{"formula": "In5N2As2Sb", "sg": "R3m", "case": "+2% uniaxial strain along [0001]", "xc": "DFT-r2SCAN", "lattice constant a [Å]": 4.013, "lattice constant c [Å]": 52.24, "density [g/cm³]": 5.974, "mean distance to the nearest neighbour [Å]": 2.389, "shortest distance from Sb to its first shell of neighbours [Å]": 2.768, "longest distance from Sb to its first shell of neighbours [Å]": 2.878}
{"formula": "BaAl2PbO6", "sg": "P21/c", "case": "at 2.5 GPa", "xc": "DFT-r2SCAN", "lattice constant a [Å]": 5.462, "lattice constant b [Å]": 5.120, "lattice constant c [Å]": 10.74, "density [g/cm³]": 5.970, "mean distance to the nearest neighbour [Å]": 1.864, "mean distance from the Pb site to its 6 nearest neighbours [Å]": 2.211}
{"formula": "NpBr3", "sg": "P6_3/m", "case": "+0.8% biaxial strain in the (0001) plane", "xc": "DFT-PBEsol", "lattice constant a [Å]": 7.850, "lattice constant c [Å]": 4.313, "density [g/cm³]": 6.879, "mean distance to the nearest neighbour [Å]": 2.997, "shortest distance from Br to its first shell of neighbours [Å]": 2.997, "longest distance from Br to its first shell of neighbours [Å]": 3.605, "experiment": "unstrained NpBr3 (P63/m): a = 7.917, c = 4.382 Å (diffraction); unstrained NpBr3 (α, hexagonal, P63/m): density 6.62 g/cm³"}
{"formula": "Fe5CoNi", "sg": "Cm", "xc": "DFT-r2SCAN", "lattice constant a [Å]": 9.062, "lattice constant b [Å]": 2.842, "lattice constant c [Å]": 6.338, "density [g/cm³]": 8.167, "mean distance to the nearest neighbour [Å]": 2.452, "β of the conventional cell [°]": 98.70}
{"formula": "orthorhombic Cr2B", "case": "+4.5% uniaxial strain along [100]", "xc": "DFT-r2SCAN", "lattice constant a [Å]": 4.378, "lattice constant b [Å]": 7.212, "lattice constant c [Å]": 14.40, "density [g/cm³]": 6.707, "mean distance to the nearest neighbour [Å]": 2.156, "shortest distance from B to its first shell of neighbours [Å]": 2.109, "experiment": "Cr2B (Fddd): a = 4.261, b = 7.402, c = 14.704 Å (powder, X-ray diffraction, on the paper's own axes); unstrained Cr2B (orthorhombic, Fddd): density 6.53 g/cm³ (calculated from lattice constants)"}
{"formula": "Ta5Mo3", "sg": "P4/mmm", "xc": "DFT-r2SCAN", "lattice constant a [Å]": 3.232, "lattice constant c [Å]": 13.00, "density [g/cm³]": 14.58, "mean distance to the nearest neighbour [Å]": 2.766}
{"formula": "LaZnIn", "sg": "P63mc", "xc": "DFT-PBEsol", "lattice constant a [Å]": 4.733, "lattice constant c [Å]": 7.650, "density [g/cm³]": 7.141, "mean distance to the nearest neighbour [Å]": 2.906}
{"formula": "SrO2", "sg": "Pnma", "case": "+1% biaxial strain in the (010) plane", "xc": "DFT-PBEsol", "lattice constant a [Å]": 8.225, "lattice constant b [Å]": 4.836, "lattice constant c [Å]": 5.204, "density [g/cm³]": 3.839, "mean distance to the nearest neighbour [Å]": 1.828, "shortest distance from Sr to its first shell of neighbours [Å]": 2.508, "experiment": "unstrained SrO2 (I4/mmm): density 4.78 g/cm³"}
{"formula": "Rh3Pt4", "sg": "Immm", "case": "-1.2% uniaxial strain along [001]", "xc": "DFT-r2SCAN", "lattice constant a [Å]": 2.755, "lattice constant b [Å]": 3.899, "lattice constant c [Å]": 19.03, "density [g/cm³]": 17.70, "mean distance to the nearest neighbour [Å]": 2.701, "shortest distance from Rh to its first shell of neighbours [Å]": 2.695}
{"formula": "MnAlSn", "sg": "P4/nmm", "case": "spins parallel", "xc": "DFT-PBEsol", "lattice constant a [Å]": 4.059, "lattice constant c [Å]": 6.135, "density [g/cm³]": 6.592, "mean distance to the nearest neighbour [Å]": 2.619}
{"formula": "Fe2Ir", "sg": "C2/m", "xc": "DFT-PBEsol", "lattice constant a [Å]": 8.957, "lattice constant b [Å]": 2.791, "lattice constant c [Å]": 6.226, "density [g/cm³]": 13.87, "mean distance to the nearest neighbour [Å]": 2.458, "β of the conventional cell [°]": 110.7}
{"formula": "Hf3SnSe7Te", "sg": "P3m1", "case": "+2.4% biaxial strain in the (0001) plane", "xc": "r2SCAN+rVV10", "lattice constant a [Å]": 3.885, "lattice constant c [Å]": 24.97, "density [g/cm³]": 6.790, "mean distance to the nearest neighbour [Å]": 2.719, "shortest distance from Se to its first shell of neighbours [Å]": 2.695, "longest distance from Se to its first shell of neighbours [Å]": 2.735}
{"formula": "ordered AgZnAl0.5Ga0.5Se3", "sg": "P1", "xc": "DFT-HSE06", "lattice constant a [Å]": 7.096, "lattice constant b [Å]": 7.099, "lattice constant c [Å]": 7.177, "density [g/cm³]": 5.203, "mean distance to the nearest neighbour [Å]": 2.441, "shortest distance from Ag to its first shell of neighbours [Å]": 2.648}
{"formula": "Pt3ZrTeSe7", "sg": "P3m1", "case": "+1.5% uniaxial strain along [11-20]", "xc": "r2SCAN+D3(BJ)", "lattice constant a [Å]": 3.780, "lattice constant c [Å]": 21.91, "density [g/cm³]": 8.238, "mean distance to the nearest neighbour [Å]": 2.575, "shortest distance from Se to its first shell of neighbours [Å]": 2.516, "longest distance from Se to its first shell of neighbours [Å]": 2.702}
{"formula": "ordered In0.875Ga0.125Te0.375Se0.625", "sg": "P3m1", "case": "at 3 GPa", "xc": "HSE06+D3", "lattice constant a [Å]": 4.011, "lattice constant c [Å]": 32.97, "density [g/cm³]": 5.970, "mean distance to the nearest neighbour [Å]": 2.655, "shortest distance from Ga to its first shell of neighbours [Å]": 2.530, "longest distance from Ga to its first shell of neighbours [Å]": 2.592}
{"formula": "ordered Ba1.5Sr1.5Sn0.5Ge1.5Pb", "sg": "C2", "xc": "DFT-r2SCAN", "lattice constant a [Å]": 10.31, "lattice constant b [Å]": 12.24, "lattice constant c [Å]": 6.790, "density [g/cm³]": 5.645, "mean distance to the nearest neighbour [Å]": 3.159, "β of the conventional cell [°]": 101.7}
{"formula": "Hf2Ni4ZnGa", "sg": "P-3m1", "xc": "DFT-r2SCAN", "lattice constant a [Å]": 4.037, "lattice constant c [Å]": 7.948, "density [g/cm³]": 10.76, "mean distance to the nearest neighbour [Å]": 2.488, "shortest distance from Ga to its first shell of neighbours [Å]": 2.430, "longest distance from Ga to its first shell of neighbours [Å]": 2.430}
{"formula": "LaAuZnAs2", "sg": "P3m1", "xc": "DFT-r2SCAN", "lattice constant a [Å]": 4.344, "lattice constant c [Å]": 6.979, "density [g/cm³]": 8.022, "mean distance to the nearest neighbour [Å]": 2.668}
{"formula": "C", "sg": "C2/m", "case": "-1% uniaxial strain along [100]", "xc": "DFT-r2SCAN", "lattice constant a [Å]": 6.974, "lattice constant b [Å]": 2.516, "lattice constant c [Å]": 4.284, "density [g/cm³]": 3.302, "mean distance to the nearest neighbour [Å]": 1.510, "shortest distance from C to its first shell of neighbours [Å]": 1.506, "experiment": "unstrained C (phase not stated): density 3.5 g/cm³ (293 K, higher of two allotrope values)"}
{"formula": "alpha-PbO2-type GeO2", "sg": "Pbcn", "case": "-3% biaxial strain in the (010) plane", "xc": "DFT-HSE06", "lattice constant a [Å]": 4.178, "lattice constant b [Å]": 5.456, "lattice constant c [Å]": 4.618, "density [g/cm³]": 6.602, "mean distance to the nearest neighbour [Å]": 1.829, "shortest distance from Ge to its first shell of neighbours [Å]": 1.829, "experiment": "unstrained GeO2 (amorphous): density 3.604 g/cm³"}
{"formula": "WNb3S7Te", "sg": "Pm", "case": "+2.4% biaxial strain in the (001) plane", "xc": "r2SCAN+rVV10", "lattice constant a [Å]": 5.928, "lattice constant b [Å]": 3.425, "lattice constant c [Å]": 12.50, "density [g/cm³]": 5.328, "mean distance to the nearest neighbour [Å]": 2.486, "shortest distance from W to its first shell of neighbours [Å]": 2.408}
{"formula": "C20H10N2", "sg": "P-1", "case": "at 6 GPa", "xc": "r2SCAN+D3(BJ)", "lattice constant a [Å]": 3.429, "lattice constant b [Å]": 11.76, "lattice constant c [Å]": 12.85, "density [g/cm³]": 1.795, "mean distance to the nearest neighbour [Å]": 1.166, "shortest distance from C to its first shell of neighbours [Å]": 1.073, "experiment": "C20H10N2 (P-1): a = 3.79, b = 12.861, c = 13.503 Å (100 K, X-ray diffraction, on the paper's own axes)"}
{"formula": "La2InTe", "sg": "R-3m", "case": "R-3m order", "xc": "DFT-PBEsol", "lattice constant a [Å]": 4.351, "lattice constant c [Å]": 24.34, "density [g/cm³]": 6.496, "mean distance to the nearest neighbour [Å]": 3.211}
{"formula": "ordered Zn0.4Hg0.6S0.4Te0.6", "sg": "Imm2", "case": "at 6 GPa", "xc": "DFT-r2SCAN", "lattice constant a [Å]": 3.902, "lattice constant b [Å]": 5.600, "lattice constant c [Å]": 20.11, "density [g/cm³]": 8.912, "mean distance to the nearest neighbour [Å]": 2.674, "mean distance from the Zn site to its 6 nearest neighbours [Å]": 2.777}
{"formula": "KYbBr3", "sg": "Pm-3m", "xc": "DFT-HSE06", "lattice constant a [Å]": 5.641, "density [g/cm³]": 4.180, "mean distance to the nearest neighbour [Å]": 3.054, "shortest distance from Yb to its first shell of neighbours [Å]": 2.821, "longest distance from Yb to its first shell of neighbours [Å]": 2.821}
{"formula": "NaLaTi2O6", "sg": "P4/mmm", "case": "at 5 GPa", "xc": "DFT-r2SCAN", "lattice constant a [Å]": 3.834, "lattice constant c [Å]": 7.769, "density [g/cm³]": 5.142, "mean distance to the nearest neighbour [Å]": 2.067, "shortest distance from Na to its first shell of neighbours [Å]": 2.711, "longest distance from Na to its first shell of neighbours [Å]": 2.817}
{"formula": "C13H10N4S5", "sg": "C2", "case": "at 1 GPa", "xc": "r2SCAN+D3(BJ)", "lattice constant a [Å]": 20.05, "lattice constant b [Å]": 5.553, "lattice constant c [Å]": 6.627, "density [g/cm³]": 1.740, "mean distance to the nearest neighbour [Å]": 1.233, "shortest distance from N to its first shell of neighbours [Å]": 1.019}
{"formula": "Ge7Si", "sg": "P-4m2", "xc": "DFT-r2SCAN", "lattice constant a [Å]": 3.992, "lattice constant c [Å]": 11.24, "density [g/cm³]": 4.973, "mean distance to the nearest neighbour [Å]": 2.436, "shortest distance from Si to its first shell of neighbours [Å]": 2.414, "longest distance from Si to its first shell of neighbours [Å]": 2.414}
{"formula": "AgAuCu4", "sg": "C2/m", "case": "-1% uniaxial strain along [010]", "xc": "DFT-r2SCAN", "lattice constant a [Å]": 11.55, "lattice constant b [Å]": 3.640, "lattice constant c [Å]": 7.709, "density [g/cm³]": 11.45, "mean distance to the nearest neighbour [Å]": 2.588, "shortest distance from Cu to its first shell of neighbours [Å]": 2.561}
{"formula": "ordered Hg0.75Zn0.25S", "sg": "P-43m", "case": "P-42m order", "xc": "DFT-HSE06", "lattice constant a [Å]": 5.800, "density [g/cm³]": 6.768, "mean distance to the nearest neighbour [Å]": 2.443}
{"formula": "ZnS", "sg": "P6_3mc", "case": "+2% biaxial strain in the (0001) plane", "xc": "DFT-r2SCAN", "lattice constant a [Å]": 3.886, "lattice constant c [Å]": 43.05, "density [g/cm³]": 4.024, "mean distance to the nearest neighbour [Å]": 2.338, "shortest distance from Zn to its first shell of neighbours [Å]": 2.337, "longest distance from Zn to its first shell of neighbours [Å]": 2.364, "experiment": "unstrained ZnS (wurtzite, P63mc): density 4 g/cm³"}
{"formula": "Mg4VO5", "sg": "I4/m", "case": "spins parallel", "xc": "DFT-PBEsol", "lattice constant a [Å]": 6.672, "lattice constant c [Å]": 4.237, "density [g/cm³]": 4.017, "mean distance to the nearest neighbour [Å]": 2.093}